Within HSE06 hybrid DFT, Rh2Ir3Pt3 in C222 is found to have a density of states N(E) averaged over approximately E_F ± 0.2 eV of 0.879 states/eV per atom.

CrB3 in R-3m was studied in r2SCAN meta-GGA, where its bulk modulus B equals 268 GPa.

Within DFT (PBEsol), Co2Pt2NiAl in C2/m (-1.5% strain applied along the [001] axis) is found to have a longest Al bond length in the first coordination shell of 2.652 Å and an average lateral strain of 0.435 %.

Within r2SCAN meta-GGA, hexagonal TaB2 is found to have an average volume per atom of 9.1 Å³/atom. When TaB2 (P6/mmm) is measured, the volume is 8.81 Å³/atom (diffraction).